Relaxed structures from a DFT study of Ta on B's site in BN (P63/mmc)

They can include metastable forms and reference structures, such as a clean host or a free molecule. Learned potentials proposed many of the starting structures, and made any amorphous part.

A periodic cell (B47N48Ta, charge +1, atomic moments summing to 0.7 μB), relaxed in r2SCAN+rVV10 with forces of up to 0.18 eV/Å left:
96
Lattice="3.7508 -6.4965 6.5286 -7.5016 0 6.5286 -5.001 -8.662 0" pbc="T T T"
N -3.75 -3.588 1.481
B -2.502 -2.889 1.492
N -2.52 -1.458 1.476
B -3.711 -9.422 1.603
B -2.42 -7.219 1.622
N -2.494 -5.773 1.613
B -3.738 -5.015 1.566
B -1.242 -5.045 1.591
N -1.247 -3.604 1.554
B 0.004 -2.886 1.576
N 0.002 -1.435 1.588
B -1.283 -0.754 1.568
N -6.396 -7.998 1.742
N -5.007 -5.66 1.671
N -3.605 -8.002 1.779
Ta -5.015 -7.234 2.805
B -3.748 -12.274 4.892
N -2.499 -11.55 4.885
N -5 -11.549 4.92
B -7.512 -10.112 4.93
B -2.489 -10.115 4.923
N -8.752 -9.383 4.896
N -1.25 -9.383 4.882
B -8.764 -7.943 4.932
B -1.239 -7.943 4.912
N 0.001 -7.217 4.863
B 0.004 -5.774 4.882
N -1.248 -5.051 4.908
N 1.251 -5.052 4.874
B -6.256 -3.6 4.895
B -3.751 -3.602 4.902
B -1.25 -3.609 4.906
N -5.001 -2.887 4.868
N -2.5 -2.886 4.894
B -5.005 -1.443 4.862
B -5 -10.119 4.995
N -6.252 -9.388 5.016
N -3.748 -9.389 5.009
N -7.505 -7.217 5.015
N -2.497 -7.217 5.003
B -7.512 -5.764 4.977
B -2.491 -5.766 4.97
B -5.002 -5.746 4.985
N -6.26 -5.048 4.965
N -3.744 -5.048 4.961
B -6.285 -7.961 5.114
B -3.716 -7.962 5.105
N -5.001 -7.227 5.069
B -1.258 -9.372 8.044
B -0.019 -7.222 8.035
N -0.055 -5.778 8.039
B -3.833 -13.717 8.122
N -6.259 -12.269 8.139
B -7.503 -11.551 8.144
B -5.014 -11.544 8.145
B -2.525 -11.505 8.111
N -9.975 -10.131 8.071
N -7.491 -10.109 8.14
N -5.004 -10.103 8.15
N -2.519 -10.076 8.056
B -8.731 -9.391 8.1
B -3.764 -9.367 8.12
N -8.7 -7.945 8.081
N -6.237 -7.939 8.147
N -3.758 -7.929 8.139
N -1.263 -7.935 8.068
B -7.472 -7.21 8.129
B -2.509 -7.215 8.12
N -7.497 -5.767 8.144
N -2.52 -5.777 8.135
B -1.285 -5.048 8.102
N -6.25 -3.607 8.134
N -3.747 -3.616 8.143
B -4.991 -2.904 8.114
N -3.763 -12.271 8.15
B -6.247 -9.383 8.155
B -5 -7.208 8.17
N -5.005 -5.769 8.17
B -3.758 -5.053 8.161
B -6.25 -5.047 8.156
B -7.505 -14.437 11.392
N -8.751 -13.715 11.386
N -6.252 -13.715 11.418
B -8.749 -12.275 11.396
B -6.255 -12.271 11.414
N -7.501 -11.549 11.389
N -5.003 -11.548 11.436
B -7.498 -10.107 11.384
B -5.002 -10.102 11.395
N -6.251 -9.383 11.37
N -3.752 -9.381 11.391
B -6.249 -7.939 11.375
B -3.752 -7.937 11.378
N -5.001 -7.217 11.377
N -2.5 -7.218 11.383
B -4.998 -5.774 11.387
